{"formula": "FeSi-type ruthenium monosilicide", "sg": "P2_13, no. 198", "case": "(001) in-plane biaxial strain of +0.75%", "xc": "SevenNet-0 (machine-learned potential)", "volume per atom [Å3/atom]": 13.0}
{"formula": "Zr3SiC", "sg": "Pm-3m, no. 221", "xc": "SevenNet-l3i5 (machine-learned potential)", "polycrystalline longitudinal elastic wave velocity vl [km/s]": 6.003, "transverse acoustic velocity vT in polycrystalline form [km/s]": 2.995, "Debye temperature derived from elastic moduli [K]": 383.2}
{"formula": "GdScO3 (gadolinium scandate)", "sg": "Pnma, no. 62", "xc": "SevenNet-l3i5 (machine-learned potential)", "remark": "without LO-TO splitting", "top zone-centre optical mode [cm⁻¹]": 634, "lab value": "highest zone-centre phonon 669 cm⁻¹ (single crystal, polarized Raman scattering at room temperature)"}
{"formula": "MgNi2O3", "sg": "C2/m", "xc": "r²SCAN", "remark": "doubtful", "electron effective mass [m₀]": 1.64}
{"formula": "HfRhNiCu", "sg": "Pmmm, no. 47", "case": "(001) in-plane biaxial strain of -1.6%", "xc": "r²SCAN", "frequency of the lowest Γ-point optical mode (negative values denote imaginary frequencies) [cm⁻¹]": 128.1}
{"formula": "CaRhNiSi2", "sg": "I-4m2", "xc": "AM05", "DOS within ~0.2 eV of EF [states/eV per atom]": 0.558}
{"formula": "Li2ZnGeTe4", "sg": "I-4, no. 82", "xc": "PET-OMat-S (machine-learned potential)", "compression modulus [GPa]": 26}
{"formula": "Nb2AuC", "sg": "R3m, no. 160", "xc": "r2SCAN+SOC", "formation enthalpy [eV/atom]": -0.49}